DFT results

optB86b-vdW run on Ca1 Si1 Zn1(11-20) in P63/mmc, hexagonal, slab thickness = 10.4 Å finished: electron affinity = 3.9 eV
optB88-vdW run on Pb3CdS4 in Imm2, (100) surface, 6.1 Å film finished: electron affinity = 4.4 eV
HISS+SOC run on LuNbO4 in C2/m, (001) surface, 20.2 Å film finished: electron affinity = 3.8 eV
GGA-PBEsol run on monoclinic cesium trichlorostannate(001) in P21/c, monoclinic, slab thickness = 15.3 Å finished: electron affinity = 3.2 eV [lab value: CsSnCl3 (Pm-3m): electron affinity 3.47 eV (film, IPES aligned with DFT DOS)]
DFT-LDA run on Tl2O in R-3m, sheet, 2 layers finished: electron affinity = 4.2 eV
TM run on Ba2 P1 Sb1 Sn1(100) in P21/m, monoclinic, slab thickness = 7.4 Å finished: electron affinity = 2.5 eV
HISS run on As1 Sb3 Se6 in P21/m, monoclinic, 2D sheet, N = 2 layers finished: electron affinity = 4.3 eV
HSE06+D3(BJ) run on uranyl difluoride in R-3m, rhombohedral, 2D sheet, N = 2 layers finished: electron affinity = 5.3 eV
DFT-LDA run on Hf2Pt2S3Se5, Te substituting for S (site 1 of 3) in a sheet, 1 in 9 finished: electron affinity = 5.2 eV
LAK run on At2 Cd1 in R-3m, rhombohedral, 2D sheet, N = 2 layers finished: electron affinity = 3.9 eV
HSE06 hybrid DFT run on Pb4 S3 Se1(010) in P21/m, monoclinic, slab thickness = 10.5 Å finished: electron affinity = 3.6 eV
HSE12 run on F6 Ni1 Pd1(10-10) in R-3, rhombohedral, slab thickness = 5.7 Å finished: electron affinity = 8.2 eV
r2SCAN meta-GGA run on As1 Ba1 Bi1 Ca1 Cd1(010) in Cmc21, orthorhombic, slab thickness = 9.3 Å finished: electron affinity = 2.0 eV
HISS+SOC run on Bi1 Br1 Sr4 Te2(100) in I4/mmm, tetragonal, slab thickness = 9.9 Å finished: electron affinity = 2.1 eV
GGA-PBEsol run on K5 P2 Rb1(11-20) in P3m1, trigonal, slab thickness = 11.3 Å finished: electron affinity = 2.2 eV
r2SCAN meta-GGA run on Cd1 Te5 Zn4(010) in Cm, monoclinic, slab thickness = 4.3 Å finished: electron affinity = 2.9 eV
r2SCAN+rVV10 run on Al1 As3 Ga2(10-10) in P31m, trigonal, slab thickness = 18.0 Å finished: electron affinity = 3.9 eV
GGA-PBEsol run on Ag2 Se4 Tl2 U1(010) in C2/m, monoclinic, slab thickness = 4.2 Å finished: electron affinity = 4.6 eV
r2SCAN+rVV10 run on Pd3 Rb2 S4(010) in Fddd, orthorhombic, slab thickness = 5.4 Å finished: electron affinity = 3.5 eV
r2SCAN+D3(BJ)-ATM run on Cs1 In1 P2 Zn1(100) in C2/m, monoclinic, slab thickness = 13.3 Å finished: electron affinity = 2.8 eV
r2SCAN+D3(BJ) run on In2 P1 Sb1(110) in I-42d, tetragonal, slab thickness = 6.6 Å finished: electron affinity = 4.5 eV
DFT-LDA run on As2 In5 N2 P1(100) in Imm2, orthorhombic, slab thickness = 5.9 Å finished: electron affinity = 4.6 eV
GGA-PBEsol run on LaNbO4 in Cmc21, (010) surface, 14.6 Å film finished: electron affinity = 3.5 eV
r2SCAN+SOC run on yttrium trifluoride(0001) in P-3c1, trigonal, slab thickness = 6.9 Å finished: electron affinity = 1.2 eV